First-principles data

When SiSeS (I212121) is calculated with DFT-PBE, the atomic volume is 25.3 Å3/atom.
We ran PBE+D3(BJ) on triclinic MnReS₄ (P1̄) and found that its atomic volume is 16.8 Å3/atom.
When rhombohedral BaTiNi₂Sb₂ (R3m) is calculated with MACE-MPA-0 (machine-learned potential), the atomic volume is 23.0 Å3/atom.
When rhombohedral graphite (C) (R-3m) is calculated with r²SCAN+rVV10, the atomic volume is 8.7 Å3/atom. Experiment gives it a volume of 8.74 Å³/atom (diffraction).
When YScTa2O8 (P2) is calculated with MACE-MPA-0+D3(BJ) (machine-learned potential), the atomic volume is 12.3 Å3/atom.
We ran DFT (LDA) on tetragonal Fe₂CoNi (P4/mmm) and found that its atomic volume is 10.0 Å3/atom.
We ran DFT-PBEsol on Tl2VCS (P-6m2) and found that its atomic volume is 19.4 Å3/atom.
We ran DFT-PBE on Co2NiSi6 (I4/mmm) and found that its atomic volume is 12.9 Å3/atom.
We ran PET-MAD-S 1.6 (machine-learned potential) on LaScGe (I4/mmm) and found that its atomic volume is 25.8 Å3/atom.
When B2 YZn (Pm3̄m) is calculated with MACE-MPA-0 (machine-learned potential), the atomic volume is 22.9 Å3/atom. Measurements on it find a volume of 22.90 Å³/atom (diffraction).
We ran DFT-PBE on orthorhombic In₂Ga₂As₃N (Fmm2) and found that its atomic volume is 23.2 Å3/atom.
We ran PET-OMat-S+D3(BJ) (machine-learned potential) on rhombohedral BiSbSe₂S (R3m) and found that its atomic volume is 26.5 Å3/atom.
We ran DFT-PBE on Sc4InGa (P-6m2) and found that its atomic volume is 22.0 Å3/atom.
When WZ GaAs is calculated with PBE+D3(BJ), the atomic volume is 23.4 Å3/atom. When GaAs (F-43m) is measured, the volume is 22.59 Å³/atom (diffraction).
When rhombohedral CdGePAs (R3m) is calculated with SevenNet-l3i5 (machine-learned potential), the atomic volume is 25.7 Å3/atom.
We ran DFT-PBEsol on GeF2 (P41212) and found that its atomic volume is 16.0 Å3/atom. Experimentally, GeF2 (P212121) has a volume of 16.73 Å³/atom (diffraction).
We ran DFT-r2SCAN on cubic YHg (Pm3̄m) and found that its atomic volume is 25.5 Å3/atom. Experimentally, it has a volume of 24.92 Å³/atom (diffraction).
When rhombohedral NaYS₂ (R3̄m) is calculated with DFT-PBEsol, the atomic volume is 22.1 Å3/atom. Measurements on NaYS2 (R-3m) find a volume of 22.49 Å³/atom (302 K, diffraction).
We ran DFT-PBEsol on RbPbI3 (Pnma) and found that its atomic volume is 41.9 Å3/atom.
We ran DFT-PBE on β-Sn (I41/amd) and found that its atomic volume is 28.3 Å3/atom. When it is measured, the volume is 27.06 Å³/atom (298 K, diffraction).
When orthorhombic ZrSnO₄ (Cmmm) is calculated with SevenNet-l3i5 (machine-learned potential), the atomic volume is 13.0 Å3/atom.
When trigonal CoAl₂ (P3̄m1) is calculated with DFT-PBEsol, the atomic volume is 13.4 Å3/atom.
We ran PBE+D3(BJ) on monoclinic NbW₃S₈ (Cm) and found that its atomic volume is 17.5 Å3/atom.
When tetragonal Sn₃Si (P4̄m2) is calculated with rSCAN, the atomic volume is 24.6 Å3/atom.
We ran DFT-PBEsol on rhombohedral Lu₂Zn₁₇ (R3̄m) and found that its atomic volume is 15.0 Å3/atom. Experimentally, it has a volume of 15.85 Å³/atom (diffraction).
We ran DFT-r2SCAN on monoclinic InGa₃AlP₄As (Cm) and found that its atomic volume is 21.7 Å3/atom.
When SnGeC2Si8 (Cm) is calculated with DFT-r2SCAN, the atomic volume is 17.6 Å3/atom.
We ran DFT (LDA) on monoclinic YScGa₂N₄ (P2/m) and found that its atomic volume is 10.8 Å3/atom.
We ran DFT-PBEsol on monoclinic Ti₃Co₂NiGeSi₂ (Pm) and found that its atomic volume is 12.8 Å3/atom.
We ran DFT-PBE on tetragonal Ag₂CuNiIn₈ (P422) and found that its atomic volume is 21.7 Å3/atom.
We ran PW91 on tetragonal LaVO₄ (I4₁/amd) and found that its atomic volume is 15.5 Å3/atom. Experimentally, LaVO4 (P21/c) has a volume of 13.90 Å³/atom (293 K, diffraction).
When rhombohedral InGaSbBi (R3m) is calculated with DFT-PBEsol, the atomic volume is 33.2 Å3/atom.